Task: estimate the HSE06+D3(BJ) result for anorpiment (As2S3) (P-1, no. 2) (under an applied pressure of 2 GPa).
Answer: conduction-band effective mass 0.62 m_0

Q: What does r2SCAN+D3(BJ) give for Hf2Zr2S5Se3 (Pm) (+3% shear strain between [100] and [010])?
A: The calculated Eg is 0.74 eV.

Q: What does GGA-PBEsol give for CrRh3 (Pm-3m) (+3.6% uniaxial strain along [111], other dimensions held)?
A: The density of states within about 0.2 eV of the Fermi energy is 0.978 states/eV per atom, the average band velocity magnitude at EF is 4.678 10⁵ m/s, the spin polarization near the Fermi level is 37.52 %, the largest local spin magnetic moment μ_spin is 1.815 μ_B, the strain energy per atom is 27.03 meV/atom and the applied uniaxial stress (σ > 0 for tension) is 17.67 GPa.

Task: estimate the HSE result for hexagonal U3O8 (initialized in the P-62m phase) (remark: doubtful: it includes the strain energy of another functional's geometry).
Answer: energy per atom referenced to the Cmmm structure 42.54 meV/atom

Q: What does optB88-vdW give for SnZrSe2Te2 (C2/m, no. 12)?
A: The calculated Eg is 0.00 eV.

In experiments on H4Pb2CuO4Cl2 (P4mm), the refractive index is 1.98 (diaboleite, single crystal).
Q: What does GGA-PBEsol give for diaboleite (H4Pb2CuO4Cl2)?
A: The reflectivity R(λ = 589 nm) is 15.25 %, the index of refraction at 589 nm is 2.281, the extinction coefficient at 589 nm is 0.025, the index of refraction at 193 nm is 2.041 and the extinction coefficient at 193 nm is 1.536.

Q: What does HSEsol give for TiMoTaC3 (P3m1, no. 156)?
A: The calculated Eg is 0.00 eV.

Q: What does GGA-PBEsol give for AgSbSn (R-3m, no. 166)?
A: The volume is 25.3 Å³/atom.

Task: estimate the SevenNet-0 (machine-learned potential) result for Cs2CuH4 (I4/mmm) (remark: doubtful: it relaxed to a cell whose proportions differ from the given one's by over 8%).
Answer: lowest optical phonon frequency at Γ (imaginary shown as negative) -64.32 1/cm

As measured, unstrained CaO (Fm-3m) has a band gap of 7.0 eV.
Task: estimate the GGA-PBEsol result for rock-salt CaO (Fm-3m, no. 225) ((110) in-plane biaxial strain of -3.6%).
Answer: calculated Eg 3.34 eV

Task: estimate the TM result for Co2NiIn3 (P4/mmm, no. 123).
Answer: calculated Eg 0.00 eV

Task: estimate the HSE result for ordered TaW0.8Mo0.2 (P4/mmm, no. 123) (-1.5% uniaxial deformation along [110]).
Answer: volume 16.7 Å³/atom

Experimentally, GeF4 (I-43m) has a volume of 16.50 Å³/atom (diffraction).
Task: estimate the HSE06+D3 result for GeF4 (C2/c, no. 15).
Answer: volume 15.7 Å³/atom

Q: What does GGA-PBEsol give for CoNi2Zn (P4mm, no. 99)?
A: The magnetic moment per atom is 0.56 Bohr magnetons per atom.

When Cu2GeTe3 (phase not stated) is measured, the formation enthalpy is -92 kJ/mol, or -0.159 eV/atom (298 K, EMF).
Task: estimate the GAM result for Cu2GeTe3 (Imm2) (remark: doubtful: it includes the strain energy of another functional's geometry).
Answer: formation energy per atom 0.02 eV/atom

Task: estimate the r²SCAN result for Hf5Al2N3 (R-3m) (+1% uniaxial strain along [11-20], other dimensions held).
Answer: calculated Eg 0.00 eV

Q: What does MS-PBEl give for HfNb2MoC4 (C2/m, no. 12) (-0.75% uniaxial deformation along [001])?
A: The volume is 11.2 Å³/atom.

Task: estimate the r²SCAN result for Y4Ru2NiGa (R-3m).
Answer: formation energy per atom -0.43 eV/atom

Q: What does PET-OMat-S (machine-learned potential) give for Mn6S4SeTe (Cm, no. 8) (remark: not the ground state; without LO-TO splitting)?
A: The highest Γ-point phonon frequency is 289 1/cm.

Task: estimate the rVV10 result for C10H6I6N2O2 (P-1, no. 2) (remark: without LO-TO splitting).
Answer: highest Γ-point phonon frequency 3354 1/cm

Q: What does r²SCAN give for ordered HgS0.5Se0.5 (Pmmn, no. 59) (constrained to the Cd2SSe lattice)?
A: The calculated Eg is 0.00 eV.

Q: What does r²SCAN give for PdNi3 (Imm2, no. 44) (FM ordering)?
A: The density of states within about 0.4 eV of the Fermi energy is 1.193 states/eV per atom, the spin polarization near the Fermi level is -76.16 % and the largest local spin magnetic moment μ_spin is 0.815 μ_B.

Experimentally, AgIn0.5Ga0.5Se2 (alloy, I-42d) has a band gap of 1.4 eV (optical transmission edge).
Q: What does GW (G₀W₀@r2SCAN) give for ordered AgIn0.5Ga0.5Se2 (I-4, no. 82)?
A: The calculated Eg is 2.35 eV.

Task: estimate the HSE06+D3 result for C2H6Se6 (P2_1/c, no. 14).
Answer: calculated Eg^dir 1.403 eV and hole conductivity effective mass (directional harmonic mean) 3.571 m_0